- β-pyrochlore O₆Os₂Rb: r2SCAN+rVV10 theoretical energy gap 0.0 eV; vs observed: band gap 0 eV (a metal, no gap)
- Mn₅Pt₂Re in P4/mmm: r2SCAN+rVV10 average DOS within approximately ±0.2 eV of the Fermi level 0.770 states/eV per atom, spin polarization near E_F -22.73 %, highest spin moment of any atom 3.777 μB
- cubic BZO, started as Amm2: rigid-ion Morse (force field) energy per atom referenced to the P63/mmc structure -95.05 meV per atom
- Ru₂Si in Pnma, -1% biaxial strain in the (100) plane: DFT (PBEsol) average DOS within approximately ±0.4 eV of the Fermi level 0.770 states/eV per atom, E_strained − E_unstrained 4.145 meV per atom, mean in-plane stress (negative in compression) -5.164 GPa
- ordered GeTe₀.₂₅Se₀.₇₅ in R3m, +3.6% uniaxial strain along [0001], other dimensions held: DFT (PBEsol) (remark: doubtful) E_strained − E_unstrained 4.405 meV per atom
- rhodochrosite (manganese(II) carbonate) in R3̄c, -1.5% biaxial strain in the (10-10) plane: DFT (PBE) electron effective mass 1.55 m0
- awaruite (FeNi₃): PET-OMat-S (machine-learned potential) lowest optical phonon frequency at Γ (imaginary shown as negative) 202.1 1/cm
- Ge₂PdRu in Pmn2₁, +0.75% biaxial strain in the (100) plane: RPBE mean atomic volume 16 A^3/atom
- Sr2HfSnO6 in P4/mbm: HSE06@PBE theoretical energy gap 4.7 eV
- In₄SSe₂Te in R3m: DFT-LDA bulk modulus B_0 34 GPa
- Bi₂MnSe₄ in C2/m, -1.5% biaxial strain in the (001) plane, other dimensions held: DFT (PBEsol) average nearest-neighbor distance 2.671 Å, shortest bond length from Mn to its first coordination sphere 2.527 Å, maximum distance from Mn to its first-shell neighbors 2.685 Å
- AuCl₃CsLi in Ama2: DFT (PBE) (remark: doubtful) hole effective mass (harmonic mean over directions) 1.077 m0
- VF2 in P42/mnm: PW91 net magnetic moment μ 1.0 μ_B/atom
- ordered Ge₀.₅Si₀.₅O₂ in Cmmm, +0.8% uniaxial strain along [100]: revPBE+D3(BJ) mean atomic volume 9 A^3/atom
- Cu₂F₁₄NiZr₂ in C2/m: r2SCAN meta-GGA net magnetic moment μ 0.1 μ_B/atom
- NbW2ZrSe8 in P3m1: PBE+D3(BJ) theoretical energy gap 0.0 eV
- spinel O₄V₃: MS2 average DOS within approximately ±0.4 eV of the Fermi level 0.499 states/eV per atom, spin polarization near E_F 99.72 %, highest spin moment of any atom 2.217 μB
- Cd2BiCl in P-6m2: PET-OMat-S (machine-learned potential) mean atomic volume 34 A^3/atom
- Al₃Ir in P6̄m2: DFT (PBEsol) transverse acoustic velocity v_T in polycrystalline form 2.167 km/s, θ_D from the mean sound velocity 293.7 K
- C₂CuInO₆ in R3̄, +0.75% biaxial strain in the (0001) plane: DFT (PBE) theoretical energy gap 0.3 eV
- GdNaO₂ in I4₁/amd: LDA+U theoretical energy gap 3.4 eV
- WC-type niobium mononitride in P6̄m2, -3.6% biaxial strain in the (10-10) plane: revTPSS mean atomic volume 10 A^3/atom; vs observed: unstrained NbN (P-6m2): volume 10.44 Å³/atom (diffraction)
- CdGa₄MgO₈ in F4̄3m, +1% uniaxial strain along [110]: DFT (PBEsol) theoretical energy gap 2.2 eV
- AlAsGaSb₃ in Imm2: DFT (PBEsol) mean atomic volume 29 A^3/atom
- Sr4ZrTi3O12 in Pmmm, at 2 GPa: DFT (PBEsol) unit cell dimension a 3.962 Å, b-axis length 5.564 Å, cell length c 11.13 Å, density 5.258 g/cm^3, average nearest-neighbor distance 2.096 Å, shortest bond length from Ti to its first coordination sphere 1.918 Å
- NbO₈SnTi₂ in Imm2: SevenNet-0 (machine-learned potential) (remark: without LO-TO splitting) top zone-centre optical mode 653 1/cm
- CHf₃N₃Zr in Pmm2, -2% biaxial strain in the (001) plane: DFT (PBEsol) theoretical energy gap 0.0 eV
- Ba₂NiO₇Si₂ in P2₁2₁2: PBE+U formation energy from the elements -3.0 eV/atom
- AuBa₂S₄Sb in Pmmm, at 1.5 GPa: r2SCAN meta-GGA theoretical energy gap 0.0 eV
- NbO₈Sc₂Ta in P2: DFT (PBE) (remark: doubtful) hole effective mass (harmonic mean over directions) 2.665 m0
- Bi₂O₆RuSc in R3: DFT-LDA (remark: doubtful: it includes the strain energy of another functional's geometry) formation energy from the elements -2.0 eV/atom
- C₅Si₃Ti₂ in P3m1, at 5 GPa: HSE06 hybrid DFT theoretical lowest direct band-gap energy E_dir 2.066 eV